Q: What does DD-RSH-CAM give for AlPOTeSe2 [P1]?
A: The calculated band gap is 2.66 eV.

Task: estimate the HSE03 result for Al6P5As [P3m1] (at 0.5 GPa).
Answer: calculated band gap 1.79 eV

Q: What does optB88-vdW give for cobalt phosphosulfide (CoPS) [Pmn2_1] (+2% uniaxial strain along [100], other dimensions held)?
A: The energy relative to the unstrained cell is 4.300 meV/atom and the uniaxial stress, positive in tension is 5.132 GPa.

Q: What does HSE06 give for Ta2NiSi2 [Immm]?
A: The density of states within about 0.2 eV of the Fermi level is 0.161 states/eV per atom.

Task: estimate the r2SCAN result for YAg2 [I4/mmm].
Answer: energy of formation -0.33 eV per atom
Experimentally, YAg2 (I4/mmm) has a formation enthalpy of -79.8 kJ/mol (high-temperature direct synthesis calorimetry).

Task: estimate the r2SCAN result for Ca2CuPt3 [R-3m].
Answer: density of states within about 0.4 eV of the Fermi level 0.463 states/eV per atom, shear modulus (Hill average) 55.09 GPa, Young's modulus (Hill average) 144.7 GPa, highest zone-centre vibration of the computed cell 241.2 cm⁻¹, Poisson's ratio (Hill average) 0.313 and longitudinal speed of sound in a polycrystal 4.254 km/s

Q: What does PET-OMAD-S (machine-learned potential) give for wurtzite InAs [P63mc] (-4.5% biaxial strain in the (0001) plane)?
A: The volume is 26.5 Å³ per atom.
Experimentally, unstrained InAs (F-43m) has a volume of 27.79 Å³/atom (diffraction).

Q: What does MACE-MPA-0 (machine-learned potential) give for TiPdPtGa [F-43m] (remark: doubtful: the cell is unstable against strain in DFT)?
A: The elastic constant C11 is 133.5 GPa, the elastic constant C12 is 175.9 GPa and the elastic constant C44 is 47.29 GPa.

Task: estimate the r2SCAN+D3(BJ) result for VSeBr [P2_1/m] (at 6 GPa).
Answer: volume 20.2 Å³ per atom

Task: estimate the HSE06 result for MgWS4 [P2/c] (-4.5% biaxial strain in the (100) plane).
Answer: calculated band gap 0.63 eV

Q: What does PBEsol give for MgAs2 [Pna2_1]?
A: The mean electronic relative permittivity is 9.390 and the long-wavelength refractive index (mean over directions) is 3.064.

Q: What does PBEsol give for HgPb3S3Se [R3m]?
A: The energy of formation is -0.42 eV per atom.